First-principles data

| formula | symmetry | case | method | remark | result | observed |
|---|---|---|---|---|---|---|
| ordered Mo₀.₅W₀.₅Ir₃Ge₄ | R3 | pressure: 8 GPa | DFT-r2SCAN | - | unit cell dimension a 6.908 Å; unit-cell edge length c 17.06 Å; D_calc 14.23 g/cm^3; mean nearest-neighbour distance 2.446 Å; minimum distance from Ir to its nearest neighbors 2.433 Å; first-shell Ir bond distance (max.) 2.496 Å | - |
| Ga4Al3As7 | C2 | C2 order with 62% unlike pairs | DFT (LDA) | - | electron band mass 0.07 mₑ | - |
| NaVS₂ | R3m | +2% [112̄0] uniaxial strain, lateral dimensions fixed | DFT (LDA) | not the ground state | calculated bandgap 0.00 eV | - |
| Y₄LaSb₅ | I4/m | - | mBEEF | doubtful: it includes the strain energy of another functional's geometry | enthalpy of formation -1.31 eV per atom | - |
| CsMg₃ZnPAs₂ | Pmm2 | under biaxial strain of -0.5% in the (010) plane | GW (G0W0@r2SCAN) | - | strong-absorption onset (α = 10 μm⁻¹) 3.151 eV; R(589 nm) 24.43 %; n at 589 nm 2.954; absorption index k at 589 nm 0.029; n at 193 nm 1.477; absorption index k at 193 nm 2.328 | - |
| In2Ga3As5 | Imm2 | - | WC | doubtful: it includes the strain energy of another functional's geometry | enthalpy of formation -0.25 eV per atom | - |
| kagome LuMn₆Sn₆ | P6/mmm | - | DFT-PBE | - | unit cell dimension a 5.434 Å; unit-cell edge length c 8.960 Å | a = 5.507, c = 8.994 Å |
| CrPt₄RhP | P4/mmm | - | DFT-PBEsol | - | bulk elastic modulus 249 GPa | - |
| C₁₇H₂₂O₅S | P1 | - | PET-OMat-S+D3(BJ) (machine-learned potential) | - | cell volume per atom 9.1 Å3/atom | volume 9.11 Å³/atom (100 K, diffraction) |
| InBiSe₂ | R3m | under uniaxial strain of +0.5% in the [11̄00] direction | rSCAN | - | electron band mass 0.23 mₑ | - |
| CuAsN₂ | I4̄2d | - | PET-OMAD-S (machine-learned potential) | - | VRH shear modulus G 63.45 GPa; VRH-averaged elastic modulus E 168.3 GPa; elastic stiffness constant C11 215.6 GPa; elastic stiffness constant C12 149.7 GPa; elastic stiffness constant C13 127.7 GPa; elastic stiffness constant C33 213.1 GPa | - |
| Sr₂FeMoSe₆ | Fm3̄m | - | DFT (LDA) | - | total magnetic moment per atom 0.40 μ_B/atom | - |